Simulation summary

r2SCAN+D3(BJ)-ATM gives C5H5BO4 in P21/c (+1.2% biaxial strain in the (001) plane) a V/N of 9.8 Å^3/atom. Measurements on unstrained C5H5BO4 (P21/c) find a volume of 9.85 Å³/atom (100 K, diffraction).
DFT-r2SCAN predicts that Na9NTe3 in No. 221 has a V/N of 25.6 Å^3/atom.
DFT-PBEsol gives Nb2TiTa2C5 in No. 160 (at 8 GPa) a V/N of 10.5 Å^3/atom.
SevenNet-l3i5 (machine-learned potential) predicts that CsKMoOF5 in No. 44 (-1% biaxial strain in the (010) plane) has a V/N of 21.2 Å^3/atom.
DFT-PBEsol gives Mg2MoO4 in No. 15 a V/N of 15.9 Å^3/atom.
DFT-r2SCAN gives Mo3Cr5 in No. 123 a V/N of 13.0 Å^3/atom.
MACE-MPA-0 (machine-learned potential) gives TiNb2Ga3 in Cmmm a V/N of 16.2 Å^3/atom.
DFT-r2SCAN gives BaAg2As2 in No. 139 a V/N of 23.5 Å^3/atom. Measurements on it find a volume of 23.02 Å³/atom (295 K, diffraction).
SG4 gives VMo3 in No. 225 a V/N of 14.7 Å^3/atom.
r2SCAN+D3(BJ) gives C7H4Cl2O in No. 4 a V/N of 12.2 Å^3/atom. Experiment gives it a volume of 12.56 Å³/atom (120 K, diffraction).
DFT-r2SCAN predicts that Sc2PSe in No. 59 (-0.75% biaxial strain in the (001) plane) has a V/N of 19.4 Å^3/atom.
SevenNet-l3i5 (machine-learned potential) gives In2Ti2O7 in C2/m a V/N of 14.2 Å^3/atom.
vdW-DF2 gives Ag3CuF8 in R-3m a V/N of 13.7 Å^3/atom.
DFT-PBEsol predicts that In4GaSb5 in R-3m (at 1 GPa) has a V/N of 26.2 Å^3/atom.
DFT-r2SCAN gives Au5Cd4 in No. 139 a V/N of 18.8 Å^3/atom.
DFT-PBEsol gives Pb2HfSnO6 in No. 123 a V/N of 13.7 Å^3/atom.
r2SCAN+D3(BJ) gives C6F4I2 in No. 14 (-2% biaxial strain in the (001) plane) a V/N of 17.6 Å^3/atom. When unstrained C6F4I2 (P21/c) is measured, the volume is 17.39 Å³/atom (180 K, diffraction).
DFT-PBEsol gives In3AlAs3P in P3m1 a V/N of 26.1 Å^3/atom.
TM predicts that C15 TiCo2 has a V/N of 11.9 Å^3/atom. When it is measured, the volume is 12.55 Å³/atom (diffraction).
MACE-MPA-0 (machine-learned potential) gives VO in F-43m (remark: not the ground state) a V/N of 12.4 Å^3/atom. Experimentally, VO (Fm-3m) has a volume of 8.74 Å³/atom (diffraction).
DFT-r2SCAN predicts that Ag4InSn2Sb in I4/mmm has a V/N of 23.6 Å^3/atom.
DFT-PBEsol gives Ca2Li5Al2 in No. 123 a V/N of 22.8 Å^3/atom.
PET-OMAD-S (machine-learned potential) predicts that MgPbSn2Te4 in No. 65 has a V/N of 30.2 Å^3/atom.
PET-OMat-S (machine-learned potential) gives CoAg2Cu3Sn6 in No. 156 a V/N of 20.4 Å^3/atom.
DFT-PBEsol gives MoW3Rh8 in No. 8 (Cm order) a V/N of 14.0 Å^3/atom.
PET-OMAD-S (machine-learned potential) predicts that TiRuAl5 in No. 123 has a V/N of 15.9 Å^3/atom.
PET-OMat-S (machine-learned potential) gives YSc2Pb4 in No. 71 (remark: doubtful: it relaxed to a cell whose proportions differ from the given one's by over 8%) a V/N of 28.3 Å^3/atom.
DFT-PBEsol predicts that Ge2Te3 in No. 1 has a V/N of 27.5 Å^3/atom.
PET-OMAD-S (machine-learned potential) gives KBaMo6Se6 in No. 174 a V/N of 22.0 Å^3/atom.
DFT-r2SCAN predicts that TiTa2CoAl8 in Pmm2 has a V/N of 15.1 Å^3/atom.
PET-MAD-S 1.6+D3(BJ) (machine-learned potential) predicts that CsK2I3 in P-3m1 has a V/N of 46.9 Å^3/atom.
DFT-PBEsol predicts that LiSc2BiO6 in No. 146 (-1.5% biaxial strain in the (0001) plane) has a V/N of 11.7 Å^3/atom.